Computed values

* Ag2 Cu1 S2 (P2_1/c), under 4 GPa: PET-OMat-S (machine-learned potential) volume 17.4 Å^3/atom
* CsSe3 (P-1): DFT-LDA directional harmonic mean hole mass ⟨1/mh*⟩⁻¹ 2.001 m0
* C12H16Cl4N2O6Pt (P-1), under 8 GPa: r2SCAN+D3(BJ) length of lattice vector a 6.559 Å, b lattice parameter 7.619 Å, length of lattice vector c 8.054 Å, calculated density 2.936 g/cm3, average nearest-neighbor distance 1.215 Å, shortest C–neighbor distance in the first coordination shell 1.074 Å [lab value: C12H16Cl4N2O6Pt (P-1): a = 6.955, b = 8.519, c = 8.979 Å (173 K, X-ray diffraction, on the paper's own axes)]
* TaRuCoGa (P-43m): hybrid DFT (HSE06) (remark: doubtful: it includes the strain energy of another functional's geometry) energy relative to the ordered F-43m structure -37.51 meV per atom
* Rb2Cu2TiS4 (P42/mcm), +1% biaxial strain in the (001) plane: DFT (r2SCAN) volume 23.4 Å^3/atom [lab value: unstrained Rb2Cu2TiS4 (P42/mcm): volume = 22.95 Å³/atom (153 K, diffraction)]
* MnP-type ZrTe (Pnma), at 1 GPa: DFT (PBEsol) computed E_gap 0.00 eV
* Co2 Fe6 Ni1 Pt3 (Amm2): SevenNet-l3i5 (machine-learned potential) volume 12.7 Å^3/atom
* Li3 P1 S2 Te2 (Pc): DFT (PBEsol) ΔHf -0.69 eV per atom
* Cu3 Fe1 (I4/mmm), keeping the FeIr3 lattice: DFT (PBEsol) average DOS within approximately ±0.2 eV of the Fermi level 0.886 states/eV per atom, mean carrier speed at the Fermi energy 3.023 10⁵ m/s, spin polarization near the Fermi level -64.15 %, Voigt–Reuss–Hill shear modulus 33.32 GPa, Young's modulus (Voigt–Reuss–Hill average) 86.13 GPa, C11 95.96 GPa
* S1 Se3 Te1 Zn5 (R3m): DFT (PBEsol) ΔHf -0.38 eV per atom
* C8H9NSe (P-1), under 1 GPa: r2SCAN+D3(BJ) length of lattice vector a 6.129 Å, b lattice parameter 7.914 Å, length of lattice vector c 8.069 Å, calculated density 1.831 g/cm3, average nearest-neighbor distance 1.149 Å, shortest C–neighbor distance in the first coordination shell 1.081 Å
* C10H4Cl5NO2S (P-1), uniaxially strained by -3% along [001]: BEEF-vdW elastic strain energy 0.464 meV per atom, σ_uniaxial (tensile > 0) -0.235 GPa
* Pb1 S2 Se2 Zn3 (Cmm2): MACE-MPA-0 (machine-learned potential) volume 24.9 Å^3/atom
* Ba2 Lu2 S5 (Ima2): BLYP directional harmonic mean hole mass ⟨1/mh*⟩⁻¹ 0.478 m0
* Ba1 Mg3 O6 Sr2 (C2): DFT (PBEsol) directional harmonic mean hole mass ⟨1/mh*⟩⁻¹ 2.845 m0
* I1 K1 Ni1 O6 (P312), ε = +2.4% along [0001], all other strain components zero: DFT (PBEsol) median energy of optical transitions 3.367 eV, elastic strain energy 0.936 meV per atom, σ_uniaxial (tensile > 0) 1.270 GPa
* Al4CO4 (Cmc21): GW (G0W0@PBEsol) computed lowest direct bandgap 5.917 eV
* Ag2 Cd1 Ga2 S8 Zn3 (P1), uniaxially strained by +3% along [010]: hybrid DFT (HSE06) computed lowest direct bandgap 2.636 eV
* Ag1 Co1 Rh6 (P4/mmm): DFT (r2SCAN) (remark: not the ground state; doubtful) volume 13.9 Å^3/atom
* Nb1 Si2 Ti3 (Fmm2): DFT (r2SCAN) average DOS within approximately ±0.2 eV of the Fermi level 0.524 states/eV per atom
* Nb4 S7 Te1 (P3m1), [11-20]–[0001] shear strain: +1.12%: GFN1-xTB (tight binding) (remark: doubtful: it relaxed to a cell whose proportions differ from the given one's by over 8%) average DOS within approximately ±0.4 eV of the Fermi level 0.890 states/eV per atom, elastic strain energy -24.16 meV per atom, shear stress σs 0.097 GPa
* Cd2 Hg1 S3 (Imm2): DFT (r2SCAN) K0 60 GPa
* CsLiLaRuO6 (F-43m): DFT (PBEsol) average DOS within approximately ±0.2 eV of the Fermi level 0.499 states/eV per atom
* ScRuZn5 (P4/mmm): DFT (r2SCAN) K0 94 GPa
* Li2GeBr4 (I4/mmm): SCAN directional harmonic mean hole mass ⟨1/mh*⟩⁻¹ 0.145 m0
* TaCoAl (P-62m): DFT (PBEsol) average DOS within approximately ±0.2 eV of the Fermi level 0.521 states/eV per atom
* Si3Ge5 (P-43m): PET-OMat-S (machine-learned potential) ΔHf 0.02 eV per atom
* Ag3TeS3F (R3m): hybrid DFT (HSE06) computed lowest direct bandgap 2.450 eV, directional harmonic mean hole mass ⟨1/mh*⟩⁻¹ 0.722 m0
* Ge1 Pt1 Si1 (I-4): DFT (r2SCAN) average DOS within approximately ±0.4 eV of the Fermi level 0.290 states/eV per atom, energy relative to the ordered P4/nmm structure 18.75 meV per atom
* Se2 Te4 V3 (P3m1): TM average DOS within approximately ±0.2 eV of the Fermi level 0.311 states/eV per atom, spin polarization near the Fermi level 32.82 %, highest spin moment of any atom 1.197 μ_B
* S2 Se2 Sn1 Zr1 (P3m1), +2.4% equibiaxial strain in (0001): HSE06@PBE computed lowest direct bandgap 2.041 eV
* Cd1 Hg3 S1 Te3 (Amm2), -1% equibiaxial strain in (001): DFT (PBEsol) elastic strain energy 0.854 meV per atom, average in-plane normal stress (+ tensile, − compressive) -0.405 GPa